Crystal & Space group & System & experimental value & Theory & Volume [Å^3/atom] \\
\hline
CoCu3Al8 & C2 & +1.5% biaxial strain in the (001) plane & - & EAM (force field) & 15.9 \\
Cu2H2Th & P6/mmm, No. 191 & - & - & r2SCAN meta-GGA & 12.3 \\
BiSbTe3 & R3m, No. 160 & +1.5% [11-20] uniaxial strain & - & PET-MAD-S 1.6+D3(BJ) (machine-learned potential) & 34.1 \\
Al2InS6Sc & Cm, No. 8 & - & - & DFT (PBEsol) & 20.4 \\
moncheite (PtTe2) & - & at 1.5 gigapascals & PtTe2 (P-3m1) at ambient pressure: volume = 24.43 Å³/atom (diffraction) & DFT-LDA & 23.4 \\
ordered MoS1.75Se0.25 & P3m1, No. 156 & -1.5% biaxial strain parallel to (0001) & - & MACE-MPA-0+D3(BJ) (machine-learned potential) & 17.6 \\
fcc Ru & - & - & Ru (P63/mmc): volume = 13.57 Å³/atom (diffraction) & RPBE & 14.0 \\
CuSiO3 & Pmn21 & at 1.5 GPa & CuSiO3 (R-3) at ambient pressure: volume = 15.50 Å³/atom (diffraction) & PBE+D3(BJ) & 11.7 \\
ordered Hf0.5Zr0.5 & P-6m2, No. 187 & +1% biaxial strain parallel to (0001) & - & DFT (PBEsol) & 22.3 \\
Ga2InN3 & Cm, No. 8 & -2% biaxial strain parallel to (100) & - & DFT (PBE) & 12.8 \\
C3NbTaTi & P-3m1, No. 164 & P-3m1 configuration, 33% heteroatomic pairs & - & SevenNet-l3i5 (machine-learned potential) & 11.0 \\
FeO2Zn & P4/mmm, No. 123 & - & - & DFT (PBE) & 10.5 \\
AlAs2Sc & Pnma, No. 62 & - & - & MACE-MPA-0 (machine-learned potential) & 20.2 \\
HfSeTe & P-6m2 & - & - & rev-vdW-DF2 & 27.3 \\
Ag & Fm-3m & +1.2% uniaxial strain along [110] & unstrained Ag (Fm-3m): volume = 16.87 Å³/atom (diffraction) & PET-OMAD-S (machine-learned potential) & 16.7 \\
EuIr2In9 & P6/mmm & - & - & PBE+U & 25.1 \\
Mg2O8Ti3 & P63mc, No. 186 & +0.75% [0001] uniaxial strain & - & SevenNet-l3i5 (machine-learned potential) & 11.3 \\
HfLi2O6W & R3, No. 146 & -4.5% [0001] uniaxial strain & - & DFT (PBE) & 10.7 \\
Al2GaInN4 & P-42m, No. 111 & +0.8% [001] uniaxial strain & - & DFT (PBEsol) & 11.9 \\
TiMoCN & R3m & - & - & SevenNet-0 (machine-learned potential) & 10.0 \\
BC2Sc2 & I4/mmm, No. 139 & - & - & PET-OMAD-S (machine-learned potential) & 11.5 \\
Al2AsBi & P-4m2, No. 115 & - & - & SCAN & 27.0 \\
AgBr4CuRb & I-4m2, No. 119 & - & - & PET-OMat-S (machine-learned potential) & 37.0 \\
sapphire (Al2O3) & - & at 10 gigapascals & Al2O3 (R-3c) at ambient pressure: volume = 8.47 Å³/atom (diffraction) & DFT-LDA & 8.0 \\